Computed values

compound & symmetry & system & lab value & theory & remark & result \\
\hline
AlLuO$_{3}$ & R3m & - & - & DFT-PBE & - & volume 11.7 Å³/atom \\
NaMnO2 & P-1 & +1% uniaxial strain along [001] & - & DFT-r2SCAN & - & magnetic moment 0.00 μB/atom \\
K2MoCl3Br3 & R3m & - & - & DFT-PBE & - & volume 30.8 Å³/atom \\
rocksalt CdS & - & - & CdS (F-43m): volume = 24.81 Å³/atom (diffraction) & MACE-MPA-0 (machine-learned potential) & - & volume 20.9 Å³/atom \\
Hg$_{3}$Cd$_{3}$MgTe$_{7}$ & R3m & biaxially strained by +2% in the (0001) plane & - & DFT-PBEsol & - & energy relative to the unstrained cell 5.804 meV/atom; mean in-plane stress, positive in tension 1.384 GPa \\
Pb$_{2}$ZrBa$_{3}$O$_{9}$ & P4/mmm & - & - & MACE-MPA-0 (machine-learned potential) & - & bulk modulus 113 GPa \\
magnesiochromite (Cr$_{2}$MgO$_{4}$) & - & at p = 5 GPa & Cr2MgO4 (Fd-3m): band gap = 3.47 eV (nanostructure, UV-vis absorbance) & DFT-HSE06 & - & computed band gap 4.26 eV \\
C & - & sheet, -1% biaxial strain in its plane & - & DFT-r2SCAN & - & energy relative to the unstrained cell 7.385 meV/atom; mean in-plane stress, positive in tension -4.509 N/m \\
GeSb$_{2}$SeTe$_{3}$ & - & ultrathin sheet & - & HSE06@PBE & - & computed band gap 0.98 eV \\
Li$_{2}$Na$_{2}$OSe & R3m & - & - & PBE+D3 & - & computed band gap 1.60 eV \\
CaH$_{2}$O$_{2}$ & - & ultrathin sheet & - & DFT-r2SCAN & without LO-TO splitting & highest zone-center phonon 3879 cm-1 \\
magnetite (Fe3O4) & Fd-3m & - & ordered moment = 3.6 μB (single crystal, for Fe, 298 K, B (octahedral) site, possibly 1.2% Ti, room temperature uncertain) & DFT-PBEsol & - & density of states within about 0.4 eV of the Fermi level 0.485 states/eV per atom; spin polarisation near the Fermi level -67.99 %; largest spin moment on one atom 3.478 μB \\
Ni$_{6}$Pd$_{5}$Mn & P4/mmm & - & - & MACE-MPA-0 (machine-learned potential) & - & shear modulus (Hill average) 66.97 GPa; Young's modulus (Hill average) 177.1 GPa; elastic constant C11 251.3 GPa; elastic constant C12 85.48 GPa; elastic constant C13 153.4 GPa; elastic constant C33 209.3 GPa \\
W3MoO12 & Pmm2 & +1.6% biaxial strain in the (001) plane, other dimensions held & - & DFT-PBEsol & without LO-TO splitting & highest zone-center phonon 962 cm-1 \\
Cs2ThF6 & P-62m & - & Cs2ThF6 (phase not stated): refractive index = 1.506 (at 589 nm, greatest principal value) & DFT-PBEsol & - & lowest optical phonon at the zone centre (negative if imaginary) 38.00 cm⁻¹; mean electronic relative permittivity 2.568; long-wavelength refractive index (mean over directions) 1.603; birefringence (extraordinary less ordinary index) 0.027 \\
PtSnZr$_{2}$Se$_{8}$ & - & ultrathin sheet & - & DFT-HSE06 & - & ionization potential 5.89 eV \\
MgPb$_{2}$Se$_{2}$Te & P$\bar{3}$m1 & under uniaxial strain of +0.8% in the [0001] direction & - & DFT-PBE & - & computed smallest direct gap 0.836 eV \\
TaScGe$_{2}$Te$_{2}$ & P4mm & - & - & DFT-PBEsol & - & volume 20.2 Å³/atom \\
AgLi$_{4}$Cl$_{5}$ & R$\bar{3}$m & under uniaxial strain of +2% in the [11$\bar{2}$0] direction & - & DFT (LDA) & - & electron effective mass 0.62 m_e \\
Au$_{3}$Co$_{2}$Fe$_{2}$ & I4mm & - & - & DFT-PBEsol & - & magnetic moment 1.34 μB/atom \\
TeI2 & P42/mnm & at 1 GPa & - & r2SCAN+D3(BJ) & - & volume 44.8 Å³/atom \\
GaSc$_{2}$Y$_{2}$N$_{5}$ & R3m & - & - & PET-OMAD-S (machine-learned potential) & - & shear modulus (Hill average) 92.85 GPa; Young's modulus (Hill average) 238.7 GPa; elastic constant C11 338.6 GPa; elastic constant C12 129.7 GPa; elastic constant C13 90.17 GPa; elastic constant C33 369.2 GPa \\
In$_{5}$P$_{4}$As & I$\bar{4}$ & - & - & PBE+D3 & - & volume 27.0 Å³/atom \\
CuCa$_{2}$O$_{2}$Br$_{2}$ & - & ultrathin sheet, +0.8% in-plane biaxial strain & - & DFT-PBEsol & - & lowest optical phonon at the zone centre (negative if imaginary) 54.47 cm⁻¹ \\
Pt$_{2}$Ti$_{2}$SiGe & P$\bar{4}$m2 & uniaxial ε_[100] = -3.6%, ε$_{⊥}$ = 0 & - & DFT-PBEsol & - & lowest optical phonon at the zone centre (negative if imaginary) 115.2 cm⁻¹ \\
cubic NbSrO$_{3}$ & - & - & - & DFT-PBE & - & density of states within about 0.2 eV of the Fermi level 0.230 states/eV per atom \\
Pt$_{3}$CoGeSi$_{3}$ & Pm & under uniaxial strain of -1.5% in the [100] direction & - & PET-OMat-S (machine-learned potential) & - & volume 14.7 Å³/atom \\
ScGaAl2N4 & Cm & - & - & DFT-PBEsol & - & transverse speed of sound in a polycrystal 4.433 km/s; elastic Debye temperature 651.8 K \\
Al$_{2}$TiHf$_{3}$C$_{2}$ & P3m1 & under biaxial strain of +1.5% in the (10$\bar{1}$0) plane, other dimensions fixed & - & DFT-PBEsol & - & computed band gap 0.00 eV \\
Ga$_{5}$PAs$_{4}$ & R3m & biaxially strained by +1% in the (0001) plane & - & CHGNet 0.3.0 (machine-learned potential) & - & volume 23.1 Å³/atom \\
CuSr$_{2}$O$_{2}$I$_{2}$ & I4/mmm & - & a = 4.03 Å (K2NiF4 type) & PBE+D3(BJ) & - & lattice constant a 4.034 Å; lattice constant c 19.55 Å; density 5.474 g/cm³; mean distance to the nearest neighbour 2.563 Å; shortest distance from I to its first shell of neighbours 3.331 Å; longest distance from I to its first shell of neighbours 3.383 Å \\
Cd$_{3}$SnSe$_{2}$Te$_{2}$ & Pm & - & - & rVV10 & - & density 6.492 g/cm³; mean distance to the nearest neighbour 2.918 Å; lattice constant a 4.280 Å; lattice constant b 4.285 Å; lattice constant c 12.12 Å; β of the conventional cell 90.01 ° \\